DFT results

According to r²SCAN+D3(BJ)-ATM, InNa3O6Tl2 (No. 12) has an orientationally averaged effective hole mass (harmonic average) of 1.307 mₑ.
At the DFT-PBEsol level, AsCu3S4 (No. 121) shows an average DOS within approximately ±0.2 eV of the Fermi level of 0.181 states/eV per atom.
At the DFT-PBEsol level, RbScO2 (P63/mmc) (at 3 GPa) shows a static ε_r of 16.4.
According to DFT-PBEsol, B4Mn2Zr (No. 44) (remark: doubtful: it relaxed to a cell whose proportions differ from the given one's by over 8%) has a net magnetic moment μ of 0.36 μ_B/atom.
According to DFT-HSE06, SiGeO4 (P1) (at 6 GPa) has a lowest q = 0 optical phonon frequency ν_opt (minus sign if imaginary) of 81.03 cm-1.
Measurements on TaNi3 (Pmmn) find a volume of 12.22 Å³/atom (diffraction). According to OFR2, TaNi3 (Pm-3m) has a cell volume per atom of 12.0 A^3/atom.
According to r²SCAN+SOC, HfZr3Pd2 (P4mm) (at 2 GPa) has an average DOS within approximately ±0.2 eV of the Fermi level of 0.641 states/eV per atom.
At the DFT-r2SCAN level, PtPd3Mn4 (I4/mmm) (-3.6% uniaxial strain along [100]) shows a net magnetic moment μ of 0.00 μ_B/atom.